crystal; symmetry; system; method; remark; result; experimental value
caesium manganese bromide (CsMnBr3); P63/mmc; ε_biax = +2% in the (0001) plane; BEEF-vdW; not the ground state; "largest spin moment on one atom 4.460 μB; energy relative to the unstrained cell 2.132 meV/atom; mean in-plane stress, positive in tension 0.514 GPa"; unstrained CsMnBr3 (P63/mmc): ordered moment = 3.3 μB (for Mn, neutron diffraction)
Ag2FeCuP2O8; P-4; +3% [001] uniaxial strain; HSE06; doubtful: it relaxed to a cell whose proportions differ from the given one's by over 8%; "largest spin moment on one atom 3.537 μB; energy relative to the unstrained cell 0.721 meV/atom; uniaxial stress, positive in tension 0.540 GPa"; -
iron cyanamide (FeCN2); P-6m2; -; HSEsol; -; largest spin moment on one atom 3.610 μB; -
BaCu3O4; Cmmm; +2.25% [001] uniaxial strain; HSE06; doubtful; largest spin moment on one atom 0.646 μB; -
plutonium(III) oxysulfide (Pu2O2S); P-3m1; +2.4% [0001] uniaxial strain; WC; -; largest spin moment on one atom 4.588 μB; -
KYFeCl6; P312; -; PBEsol; -; largest spin moment on one atom 3.482 μB; -
MgCoCl3I; P1; -; PBEsol; -; largest spin moment on one atom 2.344 μB; -
VAlO3; P63/mmc; parallel spins; HSE06; -; largest spin moment on one atom 1.872 μB; -
KCrF2Cl2; P4/mmm; -; r2SCAN; not the ground state; largest spin moment on one atom 2.852 μB; -
americium diiodide (AmI2); P21/c; -; HISS; -; largest spin moment on one atom 6.740 μB; -
FeMnO3; P21/m; under 12 GPa pressure; r2SCAN; -; largest spin moment on one atom 3.743 μB; -
CsTiSe2; C2/c; ε_biax = -3% in the (100) plane; HSE06; -; "largest spin moment on one atom 0.902 μB; energy relative to the unstrained cell 8.264 meV/atom; mean in-plane stress, positive in tension -1.167 GPa"; -
Cr4PdAlS8; F-43m; parallel spins; WC; -; largest spin moment on one atom 2.637 μB; -
neptunium(III) fluoride (NpF3); P63/m; -; HISS; -; largest spin moment on one atom 3.537 μB; -
Ba3Tb2O5Cl2; I4/mmm; +1.2% biaxial strain in the (110) plane; PBEsol; -; "largest spin moment on one atom 5.764 μB; energy relative to the unstrained cell 2.411 meV/atom; mean in-plane stress, positive in tension 1.572 GPa"; -
neptunium(III) iodide (NpI3); P63/m; -; PBEsol; not the ground state; largest spin moment on one atom 3.868 μB; -